First-principles data

Ti4CN3 (#47) (under an applied pressure of 6 GPa) was studied in DFT-PBEsol, where its density of electronic states g(E) within roughly 0.4 eV on either side of the Fermi level equals 0.349 states/eV per atom. Within DFT-PBE, the zirconium tin selenide ZrSnSe4 (#74) is found to have a density of electronic states g(E) within roughly 0.4 eV on either side of the Fermi level of 0.280 states/eV per atom. the sodium vanadium oxide NaVO2 (#12) was studied in DFT-PBEsol, where its density of electronic states g(E) within roughly 0.4 eV on either side of the Fermi level equals 0.548 states/eV per atom and its maximum spin magnetic moment on a single atom equals 1.481 Bohr magnetons. When it is measured, the ordered moment is 0.98 μB (powder, for V). the niobium titanium silicide NbTi3Si8 (#25) (+2% strain along [100], no Poisson relaxation) was studied in rSCAN (remark: doubtful: the average over energy may be far from the value at the Fermi level itself, and can even change the other way), where its density of electronic states g(E) within roughly 0.4 eV on either side of the Fermi level equals 0.313 states/eV per atom. Within DFT-r2SCAN, the tantalum niobium carbide TaNbC2 (#174) is found to have a density of electronic states g(E) within roughly 0.4 eV on either side of the Fermi level of 0.530 states/eV per atom. Within BLYP, Nb3MoO8 (C222) is found to have a density of electronic states g(E) within roughly 0.4 eV on either side of the Fermi level of 0.176 states/eV per atom. Zr2Pt3S2Se8 (P-3m1) (+2.4% uniaxial strain along [11-20]) was studied in PBE+D3(BJ), where its density of electronic states g(E) within roughly 0.4 eV on either side of the Fermi level equals 0.197 states/eV per atom, its E(ε) − E(0) equals 4.475 meV atom⁻¹ and its uniaxial stress (+ tensile, − compressive) equals 2.802 GPa. the Ta-Ni-Al compound Ta3Ni8Al (#160) was studied in DFT-r2SCAN, where its density of electronic states g(E) within roughly 0.4 eV on either side of the Fermi level equals 0.965 states/eV per atom. the copper cobalt tin selenide Cu2CoSnSe4 (#42) (strained +0.75% in shear between [100] and [010]) was studied in DFT (LDA), where its density of electronic states g(E) within roughly 0.4 eV on either side of the Fermi level equals 0.603 states/eV per atom, its maximum spin magnetic moment on a single atom equals 1.263 Bohr magnetons, its E(ε) − E(0) equals 0.040 meV atom⁻¹ and its tangential stress equals 0.078 GPa. V2S3Se (#187) (under biaxial strain of +3% in the (0001) plane) was studied in PBE+D3(BJ), where its density of electronic states g(E) within roughly 0.4 eV on either side of the Fermi level equals 0.466 states/eV per atom, its degree of spin polarisation around EF equals -23.27 %, its maximum spin magnetic moment on a single atom equals 0.842 Bohr magnetons, its E(ε) − E(0) equals 18.30 meV atom⁻¹ and its ⟨σ∥⟩ (tension positive) equals 5.718 GPa. Within DFT-PBEsol, the hafnium zirconium niobium oxide HfZrNb2O8 (#25) is found to have a density of electronic states g(E) within roughly 0.4 eV on either side of the Fermi level of 0.485 states/eV per atom. Within DFT-PBEsol, CdMnTe2 (Pmmm) (remark: doubtful) is found to have a density of electronic states g(E) within roughly 0.4 eV on either side of the Fermi level of 0.233 states/eV per atom. Within GFN1-xTB (tight binding), the titanium gallium sulfide Ti2GaS4 (#227) (under an applied pressure of 9 GPa) is found to have a density of electronic states g(E) within roughly 0.4 eV on either side of the Fermi level of 1.730 states/eV per atom. Within BLYP, W2Ta2Ge3Si5 (#6) ([001] axis strained uniaxially by +1.2%) is found to have a density of electronic states g(E) within roughly 0.4 eV on either side of the Fermi level of 0.267 states/eV per atom. Within DFT (LDA), MnFe2PtPd8 (Pmm2) is found to have a density of electronic states g(E) within roughly 0.4 eV on either side of the Fermi level of 1.012 states/eV per atom, a degree of spin polarisation around EF of -26.59 % and a maximum spin magnetic moment on a single atom of 3.696 Bohr magnetons. Within DFT-PBE, MnZnPI (Cm) is found to have a density of electronic states g(E) within roughly 0.4 eV on either side of the Fermi level of 0.165 states/eV per atom and a maximum spin magnetic moment on a single atom of 3.901 Bohr magnetons. V2W2S5Te3 (#8) (under biaxial strain of -1.2% in the (100) plane) was studied in PBE+D3(BJ) (remark: doubtful), where its density of electronic states g(E) within roughly 0.4 eV on either side of the Fermi level equals 0.502 states/eV per atom. Within DFT-PBEsol, Mn4Li4PAs3 (#99) (remark: doubtful) is found to have a density of electronic states g(E) within roughly 0.4 eV on either side of the Fermi level of 0.489 states/eV per atom. L12 PdFe3 (Pm-3m) (no spin) was studied in DFT (LDA), where its density of electronic states g(E) within roughly 0.4 eV on either side of the Fermi level equals 1.972 states/eV per atom. Ta6CN2 (#163) was studied in DFT-r2SCAN, where its density of electronic states g(E) within roughly 0.4 eV on either side of the Fermi level equals 0.287 states/eV per atom and its E − E(P312 ordering) equals 0.184 meV atom⁻¹. Within WC, W3MoGe3Si5 (P4mm) (+1.2% biaxial strain in the (001) plane) is found to have a density of electronic states g(E) within roughly 0.4 eV on either side of the Fermi level of 0.161 states/eV per atom. Ni4GeSi (#31) was studied in DFT-PBEsol, where its density of electronic states g(E) within roughly 0.4 eV on either side of the Fermi level equals 0.437 states/eV per atom. MnFeAs (P4/nmm) (+1% biaxial strain in the (001) plane) was studied in DFT-PBEsol, where its density of electronic states g(E) within roughly 0.4 eV on either side of the Fermi level equals 0.746 states/eV per atom, its maximum spin magnetic moment on a single atom equals 3.024 Bohr magnetons, its E(ε) − E(0) equals 2.213 meV atom⁻¹ and its ⟨σ∥⟩ (tension positive) equals 2.282 GPa. As measured, unstrained MnFeAs (P4/nmm) has an ordered moment of 3.6 μB (for Mn, neutron diffraction). Within DFT (LDA), NbTaSi2C4 (#156) (P3m1 chemical order, 30% hetero-pairs) is found to have a density of electronic states g(E) within roughly 0.4 eV on either side of the Fermi level of 0.348 states/eV per atom. Within SCAN, PbGeCSi (#156) (under an applied pressure of 1.5 GPa) is found to have a density of electronic states g(E) within roughly 0.4 eV on either side of the Fermi level of 0.190 states/eV per atom. MoTiS3Se (#156) (+1.5% (0001) biaxial strain, out-of-plane dimension fixed) was studied in rev-vdW-DF2, where its density of electronic states g(E) within roughly 0.4 eV on either side of the Fermi level equals 0.285 states/eV per atom, its E(ε) − E(0) equals 5.443 meV atom⁻¹ and its ⟨σ∥⟩ (tension positive) equals 3.194 GPa. Within DFT-r2SCAN, TiHf2TaO8 (Pmmm) (remark: doubtful) is found to have a density of electronic states g(E) within roughly 0.4 eV on either side of the Fermi level of 0.298 states/eV per atom. Within DFT (LDA), the Fe-Au-Sn compound Fe6AuSn4 (#166) is found to have a density of electronic states g(E) within roughly 0.4 eV on either side of the Fermi level of 0.780 states/eV per atom, a degree of spin polarisation around EF of -34.35 % and a maximum spin magnetic moment on a single atom of 2.045 Bohr magnetons. Within DFT-r2SCAN, the Rh-Co-Al compound RhCo5Al6 (#123) (remark: doubtful) is found to have a density of electronic states g(E) within roughly 0.4 eV on either side of the Fermi level of 0.368 states/eV per atom. the iron gold oxide Fe3Au3O8 (#155) was studied in DFT-PBE, where its density of electronic states g(E) within roughly 0.4 eV on either side of the Fermi level equals 0.588 states/eV per atom, its degree of spin polarisation around EF equals -51.29 % and its maximum spin magnetic moment on a single atom equals 2.556 Bohr magnetons. Within DFT-PBE, MoReSn2Se8 (P3m1) (on the lattice of MoReSn2S8) is found to have a density of electronic states g(E) within roughly 0.4 eV on either side of the Fermi level of 0.492 states/eV per atom. the tantalum tungsten carbide Ta3WC4 (#15) was studied in LDA+SOC, where its density of electronic states g(E) within roughly 0.4 eV on either side of the Fermi level equals 0.327 states/eV per atom.